Simulation summary

## AgAlO2 in Pna21
HISS+SOC results
calculated energy band gap: 3.21 eV
lab value: optical gap = 2.95 eV (at an unstated temperature, on a powder)

## Bi2Sc3S in C2/m, #12
WC results
D(E) averaged from about 0.4 eV below to about 0.4 eV above EF: 0.469 states/eV per atom

## Ga2ZnSiN4 in I-42m, #121, keeping the ZnGa2GeN4 lattice
DFT (LDA) results
calculated direct band gap: 2.292 eV

## Al5Ni4Rh in P4/mmm, #123
DFT (r2SCAN) results
D(E) averaged from about 0.2 eV below to about 0.2 eV above EF: 0.374 states/eV per atom

## ErGeS in P4/nmm
DFT (r2SCAN) results
formation energy: -1.53 eV atom⁻¹

## Y2ScAg3O6 in C2/m
MACE-MPA-0 (machine-learned potential) results
formation energy: -2.39 eV atom⁻¹

## WPtBaO6 in P312, #149
DFT (LDA) results
remark: without LO-TO splitting
ω_max(Γ): 757 cm^-1

## ordered Zr0.75Ti0.25Si in Pm, #6
DFT (r2SCAN) results
electron-phonon coupling strength λ: 0.147
electron mean free path λ (300 K): 15.30 nm

## V3Nb3Pt2 in R32
SevenNet-0 (machine-learned potential) results
B0: 201 GPa

## W3Al2Ta in P4/mmm, #123
DFT (LDA) results
formation energy: 0.07 eV atom⁻¹

## Ga2ScYN4 in P4mm, #99
r2SCAN+D3(BJ)-ATM results
remark: without LO-TO splitting
ω_max(Γ): 800 cm^-1

## InZn3 in I4/mmm, #139
r2SCAN+SOC results
cell volume per atom: 17.1 Å3/atom

## PbSnSSe in R3m, at 1.5 GPa
PET-OMAD-S (machine-learned potential) results
cell volume per atom: 25.3 Å3/atom

## ZnRu3 in P-6m2, #187, ε_biax = +2% in the (10-10) plane
DFT-PBEsol results
D(E) averaged from about 0.2 eV below to about 0.2 eV above EF: 0.601 states/eV per atom
average electron speed at the Fermi level: 4.856 10⁵ m/s
energy relative to the unstrained structure: 16.95 meV atom⁻¹
mean in-plane normal stress in the tension-positive convention: 9.709 GPa

## NbZrN2 in P-6, #174
DFT-PBEsol results
remark: without LO-TO splitting
ω_max(Γ): 684 cm^-1

## Si5C3Ge2 in Imm2, #44
optB88-vdW results
calculated energy band gap: 0.00 eV

## 9R-zinc sulfide
DFT (LDA) results
cell volume per atom: 18.7 Å3/atom
lab value: ZnS (4-layer polytype, P63mc): volume = 19.81 Å³/atom (diffraction)

## YSeF in P-6m2
WC results
cell volume per atom: 17.7 Å3/atom
lab value: YSeF (Pnma): volume = 21.28 Å³/atom (diffraction)

## Zr3Te2S2Se2 in Cm
rVV10 results
D(E) averaged from about 0.4 eV below to about 0.4 eV above EF: 0.249 states/eV per atom
maximum zone-centre phonon frequency ω_max of the modelled cell: 286.4 cm^-1

## AlGa5Sb6 in C222, #21
DFT-PBEsol results
calculated energy band gap: 0.21 eV

## Ir4LaSr in F-43m, #216
HISS results
cell volume per atom: 18.7 Å3/atom

## In3GaS3Se3 in R3, -2% biaxial strain in the (0001) plane
DFT (r2SCAN) results
a: 6.527 Å
c: 18.25 Å
density: 5.531 g/cc
mean distance to the closest neighbouring atom: 2.543 Å
minimum first-shell distance around Se: 2.626 Å
d_max from Se to its first coordination shell: 2.805 Å

## Ga3InP3As in R3m, #160, ε_biax = -1.5% in the (0001) plane
DFT-PBEsol results
lowest zone-center optical phonon frequency (negative if imaginary): 40.43 cm^-1

## BiNaSeTe in R3m, #160
DFT-PBEsol results
cell volume per atom: 29.1 Å3/atom